First-principles data

Crystal  Space group  Case  Functional  Remark  Result  expt.
orthorhombic NaLaZr2O6  Amm2  -  GW (G0W0@PBE)  -  calculated E_gap 5.16 eV  -
trigonal IrPtCo2Cu2  P3m1  +1.5% uniaxial strain along [0001], other dimensions held  DFT-PBEsol  -  DOS near E_F (about ±0.4 eV) 1.022 states/eV per atom; spin polarization ratio near the Fermi energy -46.04 %; highest spin moment of any atom 1.758 μ_B; strain-induced change in total energy 3.105 meV atom⁻¹; uniaxial stress (tension positive) 5.371 GPa  -
cubic InTe  Fm-3m  at 4 GPa  WC  -  volume 27.7 Å³/atom  InTe (Fm-3m) at ambient pressure: volume 29.22 Å³/atom (diffraction)
In3Al3N4As2  P3m1  +1.5% biaxial strain in the (0001) plane  MACE-MPA-0 (machine-learned potential)  -  volume 17.5 Å³/atom  -
rhombohedral Rb2SeCl3I3  R3m  at 2 GPa  DFT-PBEsol  -  volume 31.0 Å³/atom  -
alpha-ZrSi  Pnma  +1.5% biaxial strain in the (001) plane  PET-OMat-S (machine-learned potential)  -  strain-induced change in total energy 6.672 meV atom⁻¹; mean in-plane stress σ_∥ (positive = tensile) 3.945 GPa  -
Pb3ZrTi2O9  P4mm  -  DFT-HSE06  -  calculated E_g^dir 3.347 eV  -
Li2FeO3  C2/m  -2% biaxial strain in the (001) plane  vdW-DF  -  DOS near E_F (about ±0.4 eV) 0.417 states/eV per atom; highest spin moment of any atom 1.696 μ_B  -
hcp La  -  -  DFT-PBE  -  volume 37.7 Å³/atom  La (Fm-3m): volume 37.03 Å³/atom (diffraction)
BaSrSb4O12  P2/m  +2.25% uniaxial strain along [100]  vdW-DF2  doubtful  hole effective mass (harmonic mean over directions) 3.008 m₀  -
orthorhombic CdMn2P2O10  Fddd  -  PBE+U  -  E_form -2.12 eV/atom  -
Ruddlesden-Popper Sr2SnO4  I4/mmm  +1% biaxial strain in the (001) plane, other dimensions held  DFT-PBEsol  -  m_e* 0.35 m₀  -
trigonal TaSiC2  P3m1  +1% biaxial strain in the (0001) plane  PET-OMat-S (machine-learned potential)  -  strain-induced change in total energy 3.089 meV atom⁻¹; mean in-plane stress σ_∥ (positive = tensile) 3.754 GPa  -
rhombohedral LiBiO3  R-3c  -3% biaxial strain in the (0001) plane  HSE06@PBE  -  calculated E_g^dir 1.977 eV  unstrained LiBiO3 (Pccn): optical gap 1.7 eV (diffuse reflectance)
rhombohedral Cr2AlVSe6  R3  -  MACE-MPA-0 (machine-learned potential)  -  K_0 52 GPa  -
cubic SrTiO3  Pm-3m  at 2 GPa  rigid-ion Morse (force field)  -  volume 11.9 Å³/atom  SrTiO3 (Pm-3m) at ambient pressure: volume 11.85 Å³/atom (diffraction)